DFT results

In the lab, PtS2 (P-3m1) shows a band gap of 0.95 eV (layer-type structure) and a density of 7.66 g/cm³ (hexagonal, powder). Calculations on 1T-PtS₂ in P-3m1, no. 164 with r²SCANh yield a calculated minimum direct band gap of 2.05 eV, a calculated SOC-corrected band gap of 1.94 eV, a theoretical density of 6.94 g/cc and an energy relative to competing phases of -60 meV per atom. Measurements on Lu2O3 (Ia-3) find a band gap of 5.5 eV (optical edge). Calculations on Lu₂O₃ in Pnma, no. 62 with HSE06 hybrid DFT yield a calculated minimum direct band gap of 5.76 eV. With HSE06 hybrid DFT, we obtain for Bi₂SiO₅ in Cmc2₁, no. 36 a calculated minimum direct band gap of 4.04 eV and a calculated SOC-corrected band gap of 3.68 eV. Calculations on ordered Hg₀.₅Cd₀.₂₅Zn₀.₂₅S in I-42m, no. 121 with HSE06+D3 yield a calculated minimum direct band gap of 1.46 eV, a calculated SOC-corrected band gap of 1.45 eV, a theoretical density of 6.32 g/cc and an energy relative to competing phases of 10 meV per atom.